DFT-PBEsol run on MgCd2BeTe4 (Pm) finished: m_e* = 0.12 mₑ
r2SCAN+D3(BJ) run on W4Se3S3Te2 (P1, no. 1) finished: formation enthalpy = -0.59 eV/atom
BEEF-vdW run on ScAgCuCd (F-43m, no. 216) finished: V/N = 18.5 Å3/atom
DFT-r2SCAN run on YAu2Ge2 (I4/mmm, no. 139) (remark: without LO-TO splitting) finished: maximum zone-center phonon frequency (no LO-TO splitting) = 285 cm^-1
DFT-PBEsol run on MnCr2Se4 (P-1, no. 2), (001) in-plane biaxial strain of -1% finished: unit-cell parameter a = 3.537 angstrom, lattice parameter b = 6.171 angstrom, unit-cell parameter c = 6.808 angstrom, density ρ = 6.163 g/cm^3, mean nearest-neighbour (NN) spacing = 2.486 angstrom, shortest center-to-vertex distance in the Mn coordination polyhedron = 2.548 angstrom
DFT-PBEsol run on 8H-ZnS, at p = 6 GPa (remark: without LO-TO splitting) finished: maximum zone-center phonon frequency (no LO-TO splitting) = 369 cm^-1 [expt.: ZnS (F-43m) at ambient pressure: highest zone-centre phonon = 276.9 cm⁻¹ (inelastic neutron scattering at room temperature)]
SevenNet-0 (machine-learned potential) run on HfPtAu2 (P4/mmm, no. 123) (remark: without LO-TO splitting) finished: maximum zone-center phonon frequency (no LO-TO splitting) = 127 cm^-1
PET-OMat-S (machine-learned potential) run on BaAu2Bi2 (P21/m, no. 11) finished: softest optical mode frequency at q = 0 (negative if unstable) = 26.10 cm^-1
BEEF-vdW run on rhombohedral BaTiO3, (11-20) in-plane biaxial strain of +1.6% finished: V/N = 14.0 Å3/atom [expt.: unstrained BaTiO3 (R3m): volume = 12.84 Å³/atom (diffraction)]
rVV10 run on LiAsCO (Cmcm, no. 63) finished: formation enthalpy = -0.55 eV/atom
optB86b-vdW run on zinc-blende ZnO, -2.4% strain along [110], no Poisson relaxation finished: softest optical mode frequency at q = 0 (negative if unstable) = 391.0 cm^-1
PBEsol+D4+SOC run on RbK4CuSb2 (R-3m, no. 166) finished: elastic stiffness constant C13 = 5.02 GPa, elastic stiffness constant C33 = 44.86 GPa, elastic stiffness constant C44 = 1.35 GPa, ν (Hill average) = 0.356
rSCAN run on MgBeSn2As4 (I-4) finished: m_h* (harmonic average over directions) = 0.172 mₑ
DFT-PBEsol run on D019 WIr3 (P63/mmc, no. 194) finished: formation enthalpy = -0.36 eV/atom
MACE-MPA-0 (machine-learned potential) run on Ag2ZnSiO4 (I-42m, no. 121) finished: softest optical mode frequency at q = 0 (negative if unstable) = 27.08 cm^-1
PET-MAD-S 1.6 (machine-learned potential) run on SnHgSe2 (R3m, no. 160) (remark: without LO-TO splitting) finished: maximum zone-center phonon frequency (no LO-TO splitting) = 150 cm^-1